Calculated properties

Calculations on Ta3V3RhNi in R3 with r²SCAN yield a density ρ of 12.02 g/cm^3, an average nearest-neighbor distance of 2.510 Å, a cell length a of 6.926 Å, a length of lattice vector c of 8.552 Å, an average nearest-neighbor distance around V (CN = 14) of 2.848 Å and an average nearest-neighbor distance around Ta (CN = 14) of 2.859 Å.

With r²SCAN, we obtain for CaAgP in P-62m, no. 189 a density ρ of 4.965 g/cm^3, an average nearest-neighbor distance of 2.759 Å, a cell length a of 7.035 Å, a length of lattice vector c of 4.189 Å and an average nearest-neighbor distance around P (CN = 9) of 2.852 Å. Experiment gives CaAgP (P-62m) a = 7.043, c = 4.161 Å (hexagonal ordered-Fe2P type, 300 K, powder XRD).

Calculations on Ba3SrPBr5 in Imm2, no. 44 with HSE06 yield a density ρ of 4.027 g/cm^3, an average nearest-neighbor distance of 3.174 Å, a cell length a of 4.761 Å, a lattice parameter b of 18.48 Å, a length of lattice vector c of 8.720 Å and an average nearest-neighbor distance around Sr (CN = 6) of 3.140 Å.

Calculations on V3NiIr2 in C2/m, no. 12 with r²SCAN yield a density ρ of 12.63 g/cm^3, an average nearest-neighbor distance of 2.574 Å, a cell length a of 8.263 Å, a lattice parameter b of 3.781 Å, a length of lattice vector c of 5.251 Å and a β (conventional cell) of 107.3 degrees.